DFT results

| compound | space group | system | theory | remark | ionisation energy [eV] | measured |
|---|---|---|---|---|---|---|
| Nb2AsP | Imm2 | (010) face, 3.4 Å thick layer | GGA-PBE | - | 4.88 | - |
| Sc2AlN3 | C2/m | (001) face, 17.7 Å thick layer | LAK | - | 3.81 | - |
| ZnTe | F-43m | (110) surface, 4.4 Å film | GGA-PBEsol | - | 5.42 | ionisation energy 5.76 eV ((110) face) |
| HfSSe | P3m1 | ultrathin sheet, 1-layer | vdW-DF-cx | doubtful | 5.67 | - |
| LaYO3 (lanthanum yttriate) | P21/m | (010) face, 5.6 Å thick layer | PBE0@PBE | - | 5.39 | - |
| ScZnInO4 | R3m | (11-20) face, 6.8 Å thick layer | r²SCAN | - | 5.67 | - |
| Zn3S2Se | Imm2 | (010) face, 17.3 Å thick layer | HSE06@PBE | - | 6.50 | - |
| rutile (titanium(IV) oxide) | - | (100) face, 6.9 Å thick layer | GGA-PBEsol | - | 7.81 | TiO2 (P42/mnm): ionisation energy 7.36 eV (single crystal, (001) face, photoelectron spectroscopy) |
| cerussite (PbCO3) | Pnma | (010) surface, 5.2 Å film | GGA-PBEsol | - | 6.67 | - |
| Sn2ZnO3 | P21/m | ultrathin sheet, 2-layer stack | PBE+D3(BJ) | - | 4.86 | - |
| α-cristobalite silicon(IV) oxide | P41212 | (100) face, 12.7 Å thick layer | BLYP | - | 6.79 | SiO2 (amorphous): ionisation energy 9.4 eV |
| rhombohedral bismuth(III) iodide | R-3 | ultrathin sheet, 3-layer stack | PBE+D3(BJ) | - | 6.35 | BiI3 (R-3): ionisation energy 6 eV (film, ultraviolet photoelectron spectroscopy) |